Calculated properties

Calculations on tetragonal MgZnVO₄ in P4₁22 with r2SCAN+U yield a theoretical E_gap of 1.17 eV.
With DFT-HSE06, we obtain for orthorhombic HgB₂S₄ in Ama2 a theoretical E_gap of 1.44 eV.
With DFT-HSE06, we obtain for orthorhombic Pb₂HfO₄ in Aea2 a theoretical E_gap of 3.18 eV.
Calculations on alpha-Ti₃O₅ with DFT-r2SCAN yield a theoretical E_gap of 0.00 eV. Measurements on Ti3O5 (C2/m) find a band gap of 0.3 eV (single crystal, 295 K, onset of optical conductivity from polarized reflectivity).
With DFT-HSE06, we obtain for triclinic LiWO₂ in P1̄ a theoretical E_gap of 1.59 eV.
Calculations on tetragonal Tl₂HgF₆ in P4/nmm with DFT-HSE06 yield a theoretical E_gap of 1.86 eV.
Calculations on cubic Cs₂NaBiCl₆ in Fm3̄m with DFT-PBE yield a theoretical E_gap of 3.71 eV. Experiment gives Cs2NaBiCl6 (Fm-3m) an optical gap of 3.42 eV (UV-vis absorption).
Calculations on NaAuCO3 in Pnma with DD-r2SCANH with spin-orbit coupling yield a theoretical E_gap of 2.94 eV.